## La3Mn2Ga3O12 (R3)
r2SCAN meta-GGA results
volume: 11.3 Å³ per atom

## rubidium nickel tribromide (RbNiBr3) (P6_3/mmc)
GGA-PBE results
volume: 30.4 Å³ per atom
measured: volume = 28.40 Å³/atom (diffraction)

## fcc metallic silver
GGA-PBE results
volume: 17.9 Å³ per atom
measured: volume = 17.06 Å³/atom (diffraction)

## Ca2EuO3 (P-3m1)
r2SCAN meta-GGA results
volume: 14.6 Å³ per atom

## Ra3CoO4 (R-3c)
r2SCAN meta-GGA results
volume: 20.3 Å³ per atom

## MgZnGe2P4 (I-4)
r2SCANh results
volume: 20.9 Å³ per atom

## dysprosium chromate(V) (DyCrO4) (I4_1/amd)
GGA-PBE results
volume: 13.4 Å³ per atom
measured: volume = 13.34 Å³/atom (diffraction)

## RbCrMo2O8 (P-3m1)
r2SCAN meta-GGA results
volume: 17.2 Å³ per atom

## Cs8Cu7Cl16 (Immm)
r2SCAN meta-GGA results
volume: 34.1 Å³ per atom

## CeAgSi (P6_3mc)
r2SCAN meta-GGA results
volume: 22.9 Å³ per atom

## chalcopyrite lithium indium disulfide
HSE06 hybrid DFT results
volume: 22.8 Å³ per atom
measured: LiInS2 (Pna21): volume = 22.43 Å³/atom (diffraction)

## manganese tungsten oxide (MnWO4) (F-43m)
r2SCAN+U results
volume: 27.9 Å³ per atom
measured: MnWO4 (P2/c): volume = 11.53 Å³/atom (diffraction)